Computed values

K1 Mn1 O6 Ru1 Sr1 in F4̄3m, #216 by r2SCAN -> shear modulus 98 GPa, Young's modulus 243 GPa
In1 Pb1 S4 Ti1 in Pnma, #62 by r2SCAN -> shear modulus 35 GPa, Young's modulus 89 GPa
Br1 Co1 I1 in Cc, #9 by r²SCAN+U -> shear modulus 5 GPa, Young's modulus 13 GPa
Ba2 Mn2 O5 in Ama2, #40 by r2SCAN -> shear modulus 60 GPa, Young's modulus 150 GPa
Cu3 La4 Mo1 O12 in P6₃/mmc, #194 by r²SCAN+U -> shear modulus 47 GPa, Young's modulus 123 GPa
Hf2Ni9Ge in P4/mmm by r2SCAN -> shear modulus 97 GPa, Young's modulus 252 GPa
3R-CuInO₂ by r²SCAN+U+rVV10 -> shear modulus 38 GPa, Young's modulus 104 GPa
chalcopyrite ZnGeSb2 in I-42d by r2SCAN -> shear modulus 32 GPa, Young's modulus 80 GPa
Ba6 F25 In4 N1 O1 in Pm, #6 by r2SCAN -> shear modulus 20 GPa, Young's modulus 54 GPa
Ga5 Sb3 Sr1 in P4̄3m, #215 by r²SCAN+rVV10 -> shear modulus 32 GPa, Young's modulus 78 GPa
half-Heusler ZrRuSb by r2SCAN -> shear modulus 49 GPa, Young's modulus 133 GPa
Fe2InIrO6 in P-3m1 by r2SCAN -> shear modulus 74 GPa, Young's modulus 197 GPa
B18 O3 V1 Y11 in P3m1, #156 by r2SCAN -> shear modulus 151 GPa, Young's modulus 350 GPa
Cr5CoGa3 in I4mm by r2SCAN -> shear modulus 84 GPa, Young's modulus 200 GPa
Cu1 Fe2 H1 K2 S4 in Aem2, #39 by r2SCAN -> shear modulus 16 GPa, Young's modulus 42 GPa
Co3Rh5 in P63/mmc by r2SCAN -> shear modulus 121 GPa, Young's modulus 313 GPa
MnB in Cmcm by r2SCAN -> shear modulus 197 GPa, Young's modulus 470 GPa
Co12 P7 Zr2 in P6̄, #174 by r2SCAN -> shear modulus 120 GPa, Young's modulus 307 GPa
Au1 K1 O2 in Pmmm, #47 by r2SCAN -> shear modulus 25 GPa, Young's modulus 66 GPa
Mg6Sb3P in Ia-3 by r²SCAN+rVV10 -> shear modulus 23 GPa, Young's modulus 60 GPa
K2 Nb3 O11 Sb1 in C2/c, #15 by r2SCAN -> shear modulus 99 GPa, Young's modulus 250 GPa
CrB2 in Cmmm by r2SCAN -> shear modulus 202 GPa, Young's modulus 481 GPa [measured: CrB2 (P6/mmm): shear modulus = 175 GPa (single crystal, 300 K, rectangular parallelepiped resonance), Young's modulus = 540 GPa]
Nb4Mn2Ge in Cmmm by r2SCAN -> shear modulus 103 GPa, Young's modulus 254 GPa
Li3Nb6O11 in P-3m1 by r2SCAN -> shear modulus 65.9 GPa, Young's modulus 168 GPa